C3 Si1 W4 (space group Fmm2, No. 42)
functional: GGA-PBEsol
near-Fermi-level density of states (DOS, window half-width ≈ 0.4 eV): 0.254 states/eV per atom
polycrystalline shear modulus in the Voigt-Reuss-Hill approximation: 181.0 GPa
VRH Young's modulus: 459.5 GPa
largest normal-mode wavenumber at the simulation cell's Brillouin-zone center: 607.3 cm-1
mixing energy relative to WC and WSi in the P-6m2 structure: 340.0 meV atom⁻¹
Poisson's ratio (Voigt–Reuss–Hill average): 0.269

In2 Mg6 N1 (space group Fm-3m, No. 225)
functional: r²SCAN
average volume per atom: 19.2 Å³ per atom

Au1 Li1 S1 (space group Cmcm, No. 63)
functional: LDA
average volume per atom: 18.2 Å³ per atom
experimental value: Au1 Li1 S1 (Fddd): volume = 18.69 Å³/atom (153 K, diffraction)

Pb3 Se2 Sn1 Te2 (space group Fmm2, No. 42)
functional: optB86b-vdW
mixing energy relative to Pb₂SeTe and Sn₂SeTe in the Pmm2 structure: 2.856 meV atom⁻¹

VNb2C2 (space group R-3m)
functional: MACE-MPA-0 (machine-learned potential)
formation energy from the elements: -0.49 eV atom⁻¹

Ni1 Sr1 (space group P6₃/mmc, No. 194), in the BaNi lattice
functional: HSE
net magnetic moment μ: 0.24 μB per atom

Cs1 I6 Lu1 Rb2 (space group R3, No. 146)
functional: GGA-PBEsol
remark: doubtful
hole conductivity effective mass (directional harmonic mean): 5.082 mₑ

Rh1 Si2 V5 (space group P-4m2, No. 115), in the V₅RhGa₂ lattice
functional: HSE
near-Fermi-level density of states (DOS, window half-width ≈ 0.2 eV): 0.527 states/eV per atom

Al1 O4 Sb1 (space group Cmcm, No. 63)
functional: evGW0@r2SCAN
calculated VBM–CBM gap: 4.02 eV

NaRb2TlF6 (space group R-3), -2.25% biaxial strain in the (0001) plane
functional: GGA-PBEsol
remark: without LO-TO splitting
maximum zone-center phonon frequency (no LO-TO splitting): 478 cm-1

Ba2 Ca2 Ga1 Sn1 (space group P-1, No. 2)
functional: HSE
calculated VBM–CBM gap: 0.00 eV

Al4 Co5 Si1 (space group P4/mmm, No. 123)
functional: PBEsol+SOC
net magnetic moment μ: 0.11 μB per atom

Al1 In2 Mg1 Sr2 (space group Cm, No. 8), uniaxial strain ε = +1.5% along [010]
functional: PBEsol+D3(BJ)
calculated VBM–CBM gap: 0.00 eV

CrB-type YGe, -3.6% uniaxial deformation along [100], cell otherwise fixed
functional: PET-OMat-S (machine-learned potential)
remark: without LO-TO splitting
maximum zone-center phonon frequency (no LO-TO splitting): 217 cm-1

Ag1 S4 Sn2 Y1 (space group P2/m, No. 10)
functional: GGA-PBEsol
remark: doubtful
effective mass of electrons: 0.33 mₑ

F6 Na1 Rh1 (space group R-3, No. 148)
functional: r²SCAN
lowest zone-center optical phonon frequency (negative if imaginary): -857.0 cm-1

La2 S3 (space group Pnma, No. 62)
functional: r2SCAN+SOC
average volume per atom: 25.3 Å³ per atom
experimental value: volume = 25.78 Å³/atom (diffraction)

ordered ZnS₀.₅Se₀.₅ (space group P3m1, No. 156), uniaxial strain ε = +0.75% along [0001]
functional: MACE-MPA-0 (machine-learned potential)
strain energy: 0.417 meV atom⁻¹
uniaxial normal stress (compression negative): 0.806 GPa

Cu1 Y4 Zn1 (space group P4/mmm, No. 123), in the Y₄AgZn lattice
functional: MACE-MPA-0 (machine-learned potential)
remark: without LO-TO splitting
maximum zone-center phonon frequency (no LO-TO splitting): 124 cm-1

V1 Zr2 (space group P6/mmm, No. 191)
functional: SOGGA
average volume per atom: 18.7 Å³ per atom

As1 Cu1 Ga1 Zn4 (space group P4/mmm, No. 123)
functional: optB88-vdW
remark: doubtful: it includes the strain energy of another functional's geometry
formation energy from the elements: 0.06 eV atom⁻¹

Au1 Br4 Cs5 (space group I4/mmm, No. 139)
functional: r2SCAN+D3(BJ)-ATM
formation energy from the elements: -1.79 eV atom⁻¹

Al1 In3 P2 Sb2 (space group Pmm2, No. 25)
functional: SOGGA
lowest zone-center optical phonon frequency (negative if imaginary): 29.57 cm-1

C1 Ga1 V2 (space group R3m, No. 160)
functional: GGA-PBEsol
bulk modulus B_0: 190 GPa